{"formula": "fluorite-type CoSi2", "sg": "Fm-3m", "xc": "GFN1-xTB (tight binding)", "volume [A^3/atom]": 13.7, "lab value": "volume 12.87 Å³/atom (diffraction)"}
{"formula": "O6 Pb1 Sr1 Zr2", "sg": "I-42m", "case": "+1.5% biaxial strain in the (001) plane", "xc": "DFT-PBEsol", "unit-cell parameter a [Å]": 5.839, "lattice constant c [Å]": 8.275, "volumetric mass density [g cm⁻³]": 6.747, "avg. NN distance rNN [Å]": 2.198, "minimum first-shell distance around Sr [Å]": 2.608, "longest Sr bond length in the first coordination shell [Å]": 2.920}
{"formula": "Tb2CoGe2", "sg": "C2/m", "xc": "DFT-PBE", "volume [A^3/atom]": 20.1}
{"formula": "tetragonal NiZn", "case": "-1.5% uniaxial strain along [100]", "xc": "DFT-PBEsol", "volume [A^3/atom]": 11.5, "lab value": "unstrained NiZn (P4/mmm): volume 12.19 Å³/atom (diffraction)"}
{"formula": "mercuric selenide (HgSe)", "sg": "P3221", "xc": "r²SCAN+rVV10", "lowest ω_opt(Γ) (< 0 if imaginary) [cm⁻¹]": 30.45}
{"formula": "ordered Mg0.5Cd0.5Se0.75Te0.25", "sg": "P3m1", "xc": "DFT (LDA)", "hole eff. mass (directional harmonic avg.) [m₀]": 0.358, "Hill shear modulus [GPa]": 14.14, "aggregate Young's modulus Y (VRH) [GPa]": 38.76, "elastic stiffness constant C11 [GPa]": 70.40, "elastic stiffness constant C12 [GPa]": 42.78}
{"formula": "C2 Si1 Ta1", "sg": "P63mc", "xc": "DFT (r2SCAN)", "DOS within ~0.2 eV of EF [states/eV per atom]": 0.316}
{"formula": "hcp Li", "sg": "P63/mmc", "xc": "DFT-PBE", "DOS within ~0.4 eV of EF [states/eV per atom]": 0.469}